{"compound": "ReMnIr6", "space_group": "P4/mmm", "method": "r²SCAN", "calculated density [g/cm^3]": 20.45, "energy above the convex hull of competing phases [meV/atom]": -16, "cohesive energy [eV/atom]": 6.93, "electronic density of states at the Fermi level N(EF) [per eV per atom]": 0.61}
{"compound": "hexagonal Fe3Ir", "space_group": "#187", "method": "PBEsol+DMFT at 600 K with a fixed double counting", "magnetic-ion share of the DMFT DOS at the gap edge where that share is smaller (0 if gapless or if a wide band sets the gap) [%]": 0.00}
{"compound": "Mg2Al2Te2S3", "space_group": "P-3m1", "method": "HSE06", "computed E_gap [eV]": 2.97}
{"compound": "tetragonal Nb2O6SrTi2", "space_group": "#123", "method": "r²SCAN", "calculated density [g/cm^3]": 5.75, "energy above the convex hull of competing phases [meV/atom]": 28, "cohesive energy [eV/atom]": 6.60, "electronic density of states at the Fermi level N(EF) [per eV per atom]": 0.15}
{"compound": "double perovskite barium nickel tungstate", "method": "r²SCAN+U", "V/N [A^3/atom]": 13.2, "measured": "volume 13.11 Å³/atom (diffraction)"}
{"compound": "tetragonal AgGaSe4Sn", "space_group": "#82", "method": "r²SCAN", "bulk modulus B [GPa]": 31}
{"compound": "Ti2Be3Ga", "space_group": "R-3m", "method": "r²SCAN", "calculated density [g/cm^3]": 4.41, "energy above the convex hull of competing phases [meV/atom]": -1, "cohesive energy [eV/atom]": 4.28, "electronic density of states at the Fermi level N(EF) [per eV per atom]": 0.17}
{"compound": "monoclinic Ni2Y4Zn3", "space_group": "#10", "method": "r²SCAN", "E_form [eV/atom]": -0.38}
{"compound": "Sc2S3", "space_group": "C2/m", "method": "r²SCAN", "net magnetization [μ_B/atom]": 0.00}
{"compound": "In3Se2S2", "space_group": "C2/m", "method": "r²SCAN", "calculated density [g/cm^3]": 5.60, "energy above the convex hull of competing phases [meV/atom]": 54, "electronic density of states at the Fermi level N(EF) [per eV per atom]": 0.17}
{"compound": "rhombohedral Cd3Ga2S6", "space_group": "#146", "method": "r²SCAN+rVV10", "V/N [A^3/atom]": 24.0}
{"compound": "orthorhombic Ga2GeO5", "space_group": "#58", "method": "G0W0 from r²SCAN", "minimum direct G0W0 band gap (r2SCAN starting point) [eV]": 5.38, "direct QP gap minus fundamental QP gap (G_0W_0 from r2SCAN) [eV]": 0.00}
{"compound": "orthorhombic Cl5InNa2", "space_group": "#63", "method": "the RPA on the volume (on PBEsol's orbitals)", "volume in the random-phase approximation [A^3/atom]": 28.13}
{"compound": "B19 CdMg", "method": "r²SCAN", "computed E_gap [eV]": 0.00}
{"compound": "rhombohedral FeMn2O24P6Ti3", "space_group": "#146", "method": "HSE06", "highest magnetic moment on any atom [μ_B]": 4.36, "saturation magnetization [T]": 0.37, "energy advantage of parallel spin alignment over the best alternative arrangement [meV per magnetic atom]": -1}
{"compound": "orthorhombic CdHg2Se2Te", "space_group": "#36", "method": "r²SCAN+rVV10", "bulk modulus B [GPa]": 49}
{"compound": "triclinic Cl5K(011)", "space_group": "#2", "method": "r²SCAN+rVV10", "surface energy per unit area [J m-2]": 0.19}
{"compound": "tetragonal NiPt6Ti(101)", "space_group": "#123", "method": "r²SCAN", "surface energy per unit area [J m-2]": 2.24}
{"compound": "tetragonal Au4Ti(121)", "space_group": "#87", "method": "r²SCAN", "surface energy per unit area [J m-2]": 1.18}
{"compound": "hexagonal BiTl3", "space_group": "#194", "method": "r²SCAN+rVV10", "E_form [eV/atom]": -0.04}
{"compound": "orthorhombic Ca2HfO4", "space_group": "#55", "method": "PET-MAD corrected by r²SCAN, by classical dynamics at 300 K", "αL(300 K) from MD with a DFT-corrected MLIP [ppm/°C]": 11.7}
{"compound": "tetragonal CoGdGe2Ru", "space_group": "#119", "method": "r²SCAN", "remark": "the magnetic order is undecided", "highest magnetic moment on any atom [μ_B]": 7.12, "saturation magnetization [T]": 1.00, "abs((N_↑ − N_↓)/(N_↑ + N_↓)) at EF [%]": 3, "energy advantage of parallel spin alignment over the best alternative arrangement [meV per magnetic atom]": 1}
{"compound": "monoclinic Cu2Ga2STe3", "space_group": "#5", "method": "a fit to the RPA's screening (on r²SCAN's bands)", "inverse range of the dielectric screening [Å⁻¹]": 1.20}
{"compound": "CHCl3", "space_group": "Pnma", "method": "r²SCAN+rVV10", "modulus of elasticity in shear [GPa]": 6, "Young's modulus of elasticity [GPa]": 14}